First-principles data

CuTiCl6 (space group P21) was studied in r2SCAN+U, where its largest atomic moment equals 0.53 μB, its magnetisation equals 0.00 T and its lead of parallel spins over the best other order equals -9 meV per magnetic atom.

Within r²SCAN, Na$_2$UTcO$_6$ (space group P2$_1$/c, no. 14) is found to have a net magnetic moment of 0.00 μB/atom.

Within r²SCAN, monoclinic MoO2 (space group P21/c) is found to have a density of 6.47 g/cm³, an energy above competing phases of -105 meV/atom, a cohesive energy of 5.88 eV/atom and a states at Fermi level of 0.16 per eV per atom. Measurements on MoO2 (P21/c) find a density of 6470 kg/m³ (298 K) and a cohesive energy of 5.9898 eV per atom (monoclinic, 0 K).

Within r²SCAN, CsNaMn2As2 (space group P4mm) is found to have a largest atomic moment of 4.00 μB, a magnetisation of 0.00 T and a lead of parallel spins over the best other order of -395 meV per magnetic atom.

Pb$_6$LaO$_7$Br (space group Cmcm, no. 63) was studied in r2SCAN+rVV10, where its volume equals 20.8 Å³/atom. In the lab, it shows a volume of 21.02 Å³/atom (293 K, diffraction).

Within r²SCAN, Co5H3 (space group C2/m) is found to have a volume of 7.3 Å³/atom.

Within r²SCAN, LiCaAu (space group F$\bar{4}$3m, no. 216) is found to have a density of 5.21 g/cm³, a cohesive energy of 2.84 eV/atom and a states at Fermi level of 0.378 per eV per atom.

RbMg$_8$Se$_8$Br (space group Amm2, no. 38) was studied in r2SCANh, where its volume equals 27.5 Å³/atom.